DFT results

At the SevenNet-l3i5 (machine-learned potential) level, double perovskite LiLa2TaO6 shows a volume per atom of 13 Å3/atom.

At the r²SCAN level, an Al dopant on a Ga site in chalcopyrite AgGaTe2 (sublattice concentration 1/8) shows an energy of substitution of -0.4 eV.

According to HSE06@PBE, a Ga dopant on an Al site in layered hexagonal AlN (sublattice concentration 1/16) has a calculated widest gap in the density of states around EF of 4.423 eV and a calculated energy gap between occupied and unoccupied states of 4.423 eV. Experiment gives undoped AlN (hexagonal) a band gap of 6.2 eV (300 K, direct).

At the GGA-PBE level, the (001) surface plane of tetragonal AuZr2 (I4/mmm) (17.1 Å slab) shows an electron work function of 4.1 eV.

At the GGA-PBE level, α-Sn (Fd-3m) shows a cell parameter a of 6.635 angstrom, a density of 5.399 g cm⁻³, a mean distance to the closest neighbouring atom of 2.873 angstrom and a Sn–neighbour distance averaged over the 4 closest atoms of 2.873 angstrom. Experiment gives it a = 6.46 Å (gray tin, diamond, 298 K) and a density of 5.765 g/cm³ (gray tin).

According to PET-OMat-S (machine-learned potential), tetragonal Ba2MoWO8 (I-4) has a volume per atom of 18 Å3/atom.

According to r2SCAN+D3(BJ)-ATM, hexagonal NaPt3B (P6/mmm) has a near-Fermi-level density of states (DOS, window half-width ≈ 0.4 eV) of 0.270 states/eV per atom.

According to r²SCAN, the (100) surface plane of α-LiSiNO (7.9 Å slab) has a calculated E_gap of 4.1 eV.

According to LDA, a neutral Al vacancy defect (next to 1 Al and 3 Se) in a sheet of ordered AlSe0.5S0.5 (36-atom supercell, elemental reference states) (remark: doubtful: it includes the strain energy of another functional's geometry) has a defect formation energy of 2.6 eV.

According to GGA-PBE, orthorhombic HfTi2N3 (Immm) has a near-Fermi-level density of states (DOS, window half-width ≈ 0.2 eV) of 0.400 states/eV per atom.

According to rigid-ion Morse (force field), the (110) surface plane of rutile SnO2 (10.1 Å slab) has a surface energy per unit area of 1.9 J/m^2.

At the PET-OMat-S (machine-learned potential) level, InGaAl2S6 (Pm) shows a volume per atom of 24 Å3/atom.

According to GGA-PBEsol, a neutral Al-on-vanadium antisite (5-fold site) in trigonal AlVC2 (P3m1) (calculated in a cell of 32 atoms) has a near-Fermi-level density of states (DOS, window half-width ≈ 0.4 eV) of 0.174 states/eV per atom.

At the PBEsol+D3(BJ) level, a nanosheet of 3R-GaSe (3-layer) shows a calculated smallest valence-to-conduction band gap at the same k-point of 1.383 eV. As measured, GaSe (R3m) has a band gap of 3.0 eV (film, doped, 2 layers, 77 K, Scanning tunnelling spectroscopy).

At the r²SCAN level, monoclinic Sn3Ag4In5 (Cm) shows a volume per atom of 23 Å3/atom.

At the GGA-PBEsol level, a neutral O vacancy (12-fold site) in LaYO3 (P3m1) (30-atom cell) shows a calculated widest gap in the density of states around EF of 2.730 eV and a calculated energy gap between occupied and unoccupied states of 0.813 eV.

According to PBE+D3(BJ), a nanosheet of monoclinic Bi3SbTe6 (Cm) (2-layer) has a mean distance to the closest neighbouring atom of 3.057 angstrom, a distance between the outermost atomic planes of 17.65 angstrom and an average layer-to-layer distance of 10.12 angstrom.

According to HSE, a nanosheet of CdI2-type HfS2 (4-layer) has a calculated smallest valence-to-conduction band gap at the same k-point of 2.760 eV.

According to GGA-PBE, orthorhombic SnGeCSi5 (Amm2) (remark: doubtful: the average over energy may be far from the value at the Fermi level itself, and can even change the other way) has a near-Fermi-level density of states (DOS, window half-width ≈ 0.4 eV) of 0.269 states/eV per atom.

At the HSE06@PBE level, tetragonal NaC (I41/acd) shows a calculated E_gap of 4.6 eV.

At the GGA-PBEsol level, an O dopant on a N site (next to 3 Ge) in hexagonal ordered Ge1.5Si1.5N4 (P-6) (sublattice concentration 1/16) (remark: doubtful) shows an energy of substitution of -0.1 eV.

According to PW91, the (11-20) surface of LuF3 (P-3m1) (7.7 Å film) (remark: doubtful: it includes the strain energy of another functional's geometry) has a surface energy per unit area of 0.5 J/m^2.

According to GGA-PBE, orthorhombic Cu2NiSn (Ama2) (remark: doubtful) has a near-Fermi-level density of states (DOS, window half-width ≈ 0.2 eV) of 0.473 states/eV per atom.

At the GGA-PBE level, the (010) surface plane of orthorhombic ordered Hf0.75Zr0.25O2 (Immm) (10.3 Å slab) shows a mean distance to the closest neighbouring atom of 2.026 angstrom, a film thickness (nucleus to nucleus) of 9.492 angstrom and a shortest interatomic distance of 1.973 angstrom.